Calculated properties

| formula | symmetry | system | functional | remark | result | experiment |
|---|---|---|---|---|---|---|
| CdF2 | P42/mnm | - | r²SCAN | - | static dielectric constant 7.2 | CdF2 (fluorite, Fm-3m): static permittivity 8.3 |
| SrIn2Ag intermetallic | No. 123 | - | WC | - | density of states within about 0.2 eV of the Fermi level 0.360 states/eV per atom; mean Fermi velocity 6.941 10⁵ m/s | - |
| CsCl-type AgMg | - | uniaxial strain ∥ [110]: +3%, transverse dimensions constant | EAM (force field) | without LO-TO splitting | highest zone-center phonon 239 cm-1 | - |
| β-SnS | Cmcm | +1.2% uniaxial strain along [001] | HSE06@PBE | - | theoretical band gap 0.78 eV | unstrained SnS (orthorhombic, distorted NaCl): band gap 1.09 eV (300 K, direct) |
| barium magnesium phosphide BaMg2P2 | No. 164 | lattice parameters set to BaCd2P2 values | GGA-PBEsol | - | mean distance to the nearest neighbour 2.748 Å; mean distance from the Mg site to its 4 nearest neighbours 2.635 Å | - |
| yttrium scandium nitride Y2Sc5N7 | No. 166 | - | GGA-PBEsol | - | lattice constant a 3.243 Å; lattice constant c 55.59 Å; density 4.926 g/cm³; mean distance to the nearest neighbour 2.280 Å | - |
| In2AsSb | P-4m2 | - | SevenNet-l3i5 (machine-learned potential) | without LO-TO splitting | highest zone-center phonon 189 cm-1 | - |
| indium aluminum nitride InAlN2 | No. 156 | - | MACE-MPA-0 (machine-learned potential) | - | energy relative to the P-6m2 structure -282.1 meV/atom | - |
| PbSnO2 | P4mm | - | GGA-PBEsol | - | theoretical smallest direct gap 1.795 eV | - |
| calcium trisulfide | No. 25 | - | SevenNet-0 (machine-learned potential) | - | volume 21.4 Å³/atom | - |
| cubic Laves phase erbium dialuminide | - | - | GGA-PBEsol | - | lattice constant a 7.792 Å; density 6.212 g/cm³; mean distance to the nearest neighbour 2.913 Å | a = 7.795 Å (powder), density 6.203 g/cm³ (X-ray density) |
| scandium gallium oxide Sc3GaO6 | No. 146 | - | RPBE | doubtful: it includes the strain energy of another functional's geometry | formation energy -2.95 eV/atom | - |
| PbMnSTe | No. 160 | - | MACE-MPA-0 (machine-learned potential) | not the ground state; doubtful: it relaxed to a cell whose proportions differ from the given one's by over 8%; without LO-TO splitting | highest zone-center phonon 159 cm-1 | - |
| lutetium iron aluminum oxide LuFeAl2O6 | No. 123 | pressure: 2.5 GPa | GGA-PBE | - | volume 9.7 Å³/atom | - |
| B1 lead(II) sulfide | - | - | rSCAN | without LO-TO splitting | highest zone-center phonon 65 cm-1 | highest zone-centre phonon 65.04 cm⁻¹ (300 K, zone-centre TO phonon) |
| potassium bismuth fluoride KBiF4 | No. 65 | - | GGA-PBEsol | - | volume 20.4 Å³/atom | - |
| Zn6S2Se3Te | No. 156 | [0001], [1-100] shear strain component = +3% | revPBE+D3(BJ) | - | hole mass (harmonic mean over directions) 0.305 m_e | - |
| TiFeLaSrO6 | No. 216 | - | r²SCAN | - | density 5.882 g/cm³; mean distance to the nearest neighbour 2.109 Å; lattice constant a 7.837 Å; mean distance from the Sr site to its 12 nearest neighbours 2.771 Å | - |
| silicon carbide | No. 156 | uniaxial strain ∥ [0001]: +3%, transverse dimensions constant | GGA-PBEsol | - | electron effective mass 0.35 m_e | unstrained SiC (α, P63mc): electron mass 0.6 m_e (averaged effective mass) |
| Co3Pd3Si2Ge | No. 6 | - | LDA | doubtful: it includes the strain energy of another functional's geometry | formation energy -0.43 eV/atom | - |
| MoSTe | - | isolated sheet | GGA-PBE | doubtful | ionization potential 5.82 eV | - |
| Ba2Na2H3F3 | No. 115 | - | PBEsol+D3(BJ) | - | volume 14.3 Å³/atom | - |
| body-centered cubic nickel | - | - | GGA-PBEsol | doubtful: the cell is unstable against strain in DFT | elastic constant C11 169.8 GPa; elastic constant C12 244.9 GPa; elastic constant C44 173.0 GPa | - |
| CdNiO2 | R-3m | - | MACE-MPA-0 (machine-learned potential) | - | volume 11.4 Å³/atom | - |
| LAO | No. 140 | [001] axis strained uniaxially by +2% | GGA-PBEsol | - | theoretical band gap 3.18 eV | unstrained LaAlO3 (R-3c): band gap 5.6 eV (single crystal, optical measurement) |
| GaN | P63/mmc | started as NiAs type | HSE06@PBE | - | theoretical band gap 2.18 eV | GaN (P63mc): band gap 3.5 eV (bulk) |
| La7Pd3 intermetallic | No. 186 | - | r²SCAN | - | density of states within about 0.4 eV of the Fermi level 1.107 states/eV per atom | - |
| Pb7S6Se | No. 12 | [001] axis strained uniaxially by -1% | r²SCAN | doubtful | hole mass (harmonic mean over directions) 0.146 m_e | - |
| Ge5SiN8 | No. 166 | (10-10) plane strained biaxially by -1% | MACE-MPA-0 (machine-learned potential) | - | energy relative to the unstrained cell 3.106 meV/atom; mean in-plane stress, positive in tension -5.139 GPa | - |
| Ag3Cu2NiSn2 intermetallic | No. 38 | - | LDA | doubtful: it includes the strain energy of another functional's geometry | formation energy 0.04 eV/atom | - |
| LiNbO3-type magnesium titanate | No. 161 | - | SevenNet-0+D3(BJ) (machine-learned potential) | - | shear modulus (Hill average) 71.16 GPa; Young's modulus (Hill average) 186.4 GPa; elastic constant C11 283.4 GPa; elastic constant C12 126.8 GPa; elastic constant C13 100.9 GPa; elastic constant C33 251.5 GPa | - |
| Pb3HfTi2O9 | P4mm | - | HSEsol | - | theoretical smallest direct gap 3.210 eV | - |